[rVV10] tetragonal ZnSn3O4 (P4mm, tetragonal): mean atomic volume = 18.1 Å^3/atom
[DFT (PBEsol)] orthorhombic La2Co3 (Cmce, orthorhombic), +2.4% uniaxial strain parallel to [001]: mean atomic volume = 18.1 Å^3/atom [lab value: unstrained La2Co3 (Cmce): volume 19.59 Å³/atom (diffraction)]